Within r2SCAN meta-GGA, Pb2BO3Br (No. 150) is found to have a theoretical direct band gap of 3.811 eV. Measurements on it find a band gap of 3.33 eV (UV absorption edge). In2SSe2 (No. 164) was studied in HSE12, where its theoretical direct band gap equals 1.731 eV. CCl3F3Si (No. 12) was studied in DFT-LDA, where its theoretical direct band gap equals 6.076 eV. ZnS (P3m1) (at 6 GPa) was studied in HSE06 hybrid DFT, where its theoretical direct band gap equals 3.612 eV. When ZnS (zincblende, F-43m) at ambient pressure is measured, the band gap is 3.7 eV (300 K). Within HSE06 hybrid DFT, thortveitite-type V2Zn2O7 ((001) in-plane biaxial strain of -3%) is found to have a theoretical direct band gap of 4.032 eV and a directional harmonic mean hole mass ⟨1/m_h*⟩⁻¹ of 2.118 m_0. Within SCAN, CdI2-type ZrSe2 is found to have a theoretical direct band gap of 1.344 eV. When ZrSe2 (P-3m1) is measured, the smallest direct gap is 1.61 eV. CsCl-type MgO (P = 4 GPa) was studied in TPSS, where its theoretical direct band gap equals 3.785 eV. In the lab, MgO (rock salt, Fm-3m) at ambient pressure shows a band gap of 7.7 eV. KO (Cmce) (-0.75% uniaxial strain along [100]) was studied in r2SCAN meta-GGA, where its theoretical direct band gap equals 3.033 eV. Within HSE06+D3, NiPt3S8 (No. 166) (+2.4% biaxial strain parallel to (10-10), zero out-of-plane strain) is found to have a theoretical direct band gap of 1.163 eV, a strain energy per atom of 7.348 meV atom⁻¹ and a mean in-plane stress σ_∥ (positive = tensile) of 2.556 GPa. SrN6 (No. 11) was studied in DFT (PBEsol), where its theoretical direct band gap equals 3.850 eV. AuRb2Cs3SbAs (No. 160) was studied in DD-RSH-CAM, where its theoretical direct band gap equals 1.930 eV. C10H6Se2 (No. 2) (P = 1 GPa) was studied in TPSSh, where its theoretical direct band gap equals 2.956 eV. Al2Cd2Te4Se (No. 164) was studied in MS-PBEl, where its theoretical direct band gap equals 0.651 eV. Within HLE17, Mo2O2ICl7 (No. 1) is found to have a theoretical direct band gap of 0.572 eV. Within GW (G₀W₀@HSE06), AuCuRb2Cl2Br4 (No. 139) (P = 1 GPa) is found to have a theoretical direct band gap of 1.134 eV. Within TPSSh, Pb5H10N2Te2 (No. 15) (P = 6 GPa) is found to have a theoretical direct band gap of 1.649 eV. Zn3Ca2S3Te2 (No. 160) was studied in r2SCAN meta-GGA, where its theoretical direct band gap equals 1.062 eV. Within M06-HF, Ga2InTeSe2 (No. 156) (P = 1 GPa) is found to have a theoretical direct band gap of 5.446 eV. Within HSE06 hybrid DFT, Ag2SrGeS2Se2 (No. 1) ((010) in-plane biaxial strain of -1%) is found to have a theoretical direct band gap of 1.202 eV, a strain energy per atom of 0.776 meV atom⁻¹ and a mean in-plane stress σ_∥ (positive = tensile) of -0.503 GPa. Within r2SCAN meta-GGA, Ba2WO5 (Pnma) (+1% biaxial strain in the (001) plane) is found to have a theoretical direct band gap of 3.262 eV. Experiment gives unstrained Ba2WO5 (Pnma) a band gap of 3.9 eV (powder, UV-vis diffuse reflectance). Within GLLB-SC, AlSc5B2N8 (No. 156) (P = 3 GPa) is found to have a theoretical direct band gap of 3.564 eV. Within DFT-LDA, Bi2InO4F (C2/m) (-0.8% biaxial strain in the (001) plane) is found to have a theoretical direct band gap of 2.275 eV. SnBaO3 (No. 148) (P = 10 GPa) was studied in GW (G₀W₀@r2SCAN), where its theoretical direct band gap equals 5.606 eV. In the lab, SnBaO3 (cubic perovskite, Pm-3m) at ambient pressure shows a smallest direct gap of 3.57 eV (single crystal, 300 K, STEM-EELS). kyanite (Al2SiO5) (No. 2) was studied in evGW0@r2SCAN, where its theoretical direct band gap equals 9.216 eV. In the lab, it shows a band gap of 9.4 eV (kyanite, 300 K, normal-incidence specular reflectance).